Computed values

Formula, Symmetry, Case, Method, Remark, Result, experiment
γ-tin(II) fluoride, No. 92, "ε_biax = +2% in the (001) plane, all other strains zero", PBEsol, without LO-TO splitting, ω_max(Γ) 414 cm-1, -
magnesium hafnate (MgHfO3), No. 99, -, PBE, doubtful, directionally averaged hole effective mass (harmonic mean) 1.800 m_e, -
Ni3Ag2CuSn2, Pm, -, MACE-MPA-0 (machine-learned potential), without LO-TO splitting, ω_max(Γ) 198 cm-1, -
GaVC2, No. 156, "ε_biax = +2% in the (0001) plane, all other strains zero", PET-OMAD-S (machine-learned potential), -, E(ε) − E(0) 11.55 meV/atom; mean in-plane normal stress in the tension-positive convention 7.382 GPa, -
Ti4C2Ge, R3m, -, rev-vdW-DF2, doubtful, density of electronic states g(E) within roughly 0.2 eV on either side of the Fermi level 0.610 states/eV per atom, -
2H-copper gallium oxide, No. 194, -, MS2, -, calculated minimum direct band gap 1.933 eV, "CuGaO2 (Pna21): band gap = 1.47 eV (powder, diffuse reflectance absorption edge)"
Ge3Si5, No. 8, -0.75% axial strain in the [100] direction, PBEsol, doubtful, CBM effective mass 0.26 m_e, -
HgSiNP, No. 156, -, PBE, -, formation energy 0.16 eV per atom, -